Simulation summary

1. Mo6 Ta2 W1 (space group #12): r2SCAN meta-GGA average DOS within approximately ±0.2 eV of the Fermi level 0.463 states/eV per atom
2. Ca1 La1 Te4 Y2 (space group #10), ε = +1.6% along [001], all other strain components zero: r2SCAN meta-GGA average DOS within approximately ±0.2 eV of the Fermi level 0.537 states/eV per atom, strain energy per atom 2.229 meV per atom, uniaxial tensile stress (negative in compression) 1.395 GPa
3. RuSi2 (space group P4/mmm): PBEsol+SOC average DOS within approximately ±0.2 eV of the Fermi level 0.274 states/eV per atom
4. In1 Pt1 Si1 (space group #129), ε = +1.5% along [110], all other strain components zero: TM average DOS within approximately ±0.2 eV of the Fermi level 0.329 states/eV per atom
5. Mn1 Nb4 (space group #12): r2SCAN+rVV10 average DOS within approximately ±0.2 eV of the Fermi level 0.806 states/eV per atom
6. O4 Pb2 Ta1 (space group #139), constrained to the Ba₂TaO₄ lattice: r2SCAN meta-GGA average DOS within approximately ±0.2 eV of the Fermi level 0.417 states/eV per atom
7. Ge2 Mn2 Tm1 (space group #139): HSE06 hybrid DFT average DOS within approximately ±0.2 eV of the Fermi level 0.371 states/eV per atom, spin polarisation in the vicinity of the Fermi level -30.97 %, maximum atom-resolved spin moment 3.601 μB [experimental value: ordered moment 6.63 μB (polycrystal, for Tm, 2 K, neutron powder diffraction)]
8. Ag1 Al5 Co4 (space group #123): PBEsol+SOC (remark: doubtful) average DOS within approximately ±0.2 eV of the Fermi level 0.507 states/eV per atom
9. Au1 Cu1 In2 Ni2 (space group #65): OFR2 average DOS within approximately ±0.2 eV of the Fermi level 0.503 states/eV per atom
10. Mn1 Te4 Ti1 (space group #164), +3% equibiaxial strain in (0001), other strain components zero: vdW-DF-cx average DOS within approximately ±0.2 eV of the Fermi level 0.645 states/eV per atom, spin polarisation in the vicinity of the Fermi level 9.92 %, maximum atom-resolved spin moment 3.168 μB
11. Mn4 Nb1 Ti1 (space group #216): r2SCAN meta-GGA (remark: doubtful) average DOS within approximately ±0.2 eV of the Fermi level 0.508 states/eV per atom, spin polarisation in the vicinity of the Fermi level 45.82 %, maximum atom-resolved spin moment 1.956 μB
12. TiFeN (space group P4/nmm): AM05 average DOS within approximately ±0.2 eV of the Fermi level 0.585 states/eV per atom, spin polarisation in the vicinity of the Fermi level -12.87 %, maximum atom-resolved spin moment 2.335 μB
13. Au1 Mg1 Pt1 Ta1 (space group #99): r2SCAN meta-GGA average DOS within approximately ±0.2 eV of the Fermi level 0.523 states/eV per atom, mean magnitude of the group velocity on the Fermi surface 5.652 10⁵ m/s
14. Hf4 Mn1 (space group #87): r2SCAN+rVV10 average DOS within approximately ±0.2 eV of the Fermi level 0.841 states/eV per atom
15. Pd1 Se1 (space group #186): vdW-DF3-opt2 average DOS within approximately ±0.2 eV of the Fermi level 0.878 states/eV per atom, mean magnitude of the group velocity on the Fermi surface 4.531 10⁵ m/s, total energy with respect to the R3̄m structure 166.1 meV per atom
16. D019 Fe₃Ga, parallel magnetic moments: PBEsol+SOC average DOS within approximately ±0.2 eV of the Fermi level 0.741 states/eV per atom, maximum atom-resolved spin moment 2.148 μB, maximum on-site orbital magnetic moment (absolute value) 0.051 μB [experimental value: Fe3Ga (Fm-3m): ordered moment 2.18 μB (for Fe, 298 K, site D)]
17. Hg1 Pb1 Se2 (space group #38), at 4 GPa: rev-vdW-DF2 average DOS within approximately ±0.2 eV of the Fermi level 0.298 states/eV per atom, mean magnitude of the group velocity on the Fermi surface 4.643 10⁵ m/s
18. Ni3Ag3Sn2 (space group P4mm), -3.6% biaxial strain in the (001) plane, other dimensions held: r2SCAN meta-GGA average DOS within approximately ±0.2 eV of the Fermi level 0.508 states/eV per atom, average of the two in-plane principal stresses (tension taken as positive) -11.04 GPa
19. Al5 Pt2 Rh1 (space group #156): GGA-PBEsol average DOS within approximately ±0.2 eV of the Fermi level 0.431 states/eV per atom
20. Ga3Al2PSb4 (space group R3m), -1.2% uniaxial strain along [11-20]: r2SCAN meta-GGA average DOS within approximately ±0.2 eV of the Fermi level 0.026 states/eV per atom, strain energy per atom 1.082 meV per atom, uniaxial tensile stress (negative in compression) -1.054 GPa
21. Ir1 O6 Sr2 Zr1 (space group #12): DFT-LDA average DOS within approximately ±0.2 eV of the Fermi level 0.542 states/eV per atom, maximum atom-resolved spin moment 0.000 μB
22. β-Ta₂N, uniaxial strain ∥ [11̄00]: -1.2%: HSE12 average DOS within approximately ±0.2 eV of the Fermi level 0.237 states/eV per atom, strain energy per atom 2.436 meV per atom, uniaxial tensile stress (negative in compression) -5.003 GPa
23. cubic ZrCuF₆: MVS (remark: doubtful: the average over energy may be far from the value at the Fermi level itself, and can even change the other way) average DOS within approximately ±0.2 eV of the Fermi level 0.525 states/eV per atom
24. Al (space group Im-3m), at 2.5 GPa: GGA-PBEsol average DOS within approximately ±0.2 eV of the Fermi level 0.413 states/eV per atom, mean magnitude of the group velocity on the Fermi surface 16.15 10⁵ m/s